DFT results

ErMn10P2 in Immm
functional: PBE
volume: 12.0 Å³/atom

Ag3 Co3 Fe2 in P4mm, #99, +1.5% uniaxial strain along [001]
functional: EAM (force field)
volume: 13.7 Å³/atom

gallium monoarsenide
functional: PBE
volume: 23.7 Å³/atom
experiment: volume = 22.59 Å³/atom (diffraction)

Ba1 Hf1 La2 O6 in R32, #155
functional: PBEsol
volume: 17.3 Å³/atom

ordered Sc0.5Ga0.5N in P3m1, #156
functional: PET-OMAD-S+D3(BJ) (machine-learned potential)
volume: 12.5 Å³/atom

Ag1 Cu1 O4 in Amm2, #38, at 7.5 GPa
functional: PBEsol
volume: 9.6 Å³/atom

wurtzite cadmium monoxide
functional: PBE+D3
volume: 16.7 Å³/atom
experiment: CdO (Fm-3m): volume = 12.94 Å³/atom (diffraction)

TaNb3N4 in Pmm2
functional: PBE
volume: 11.0 Å³/atom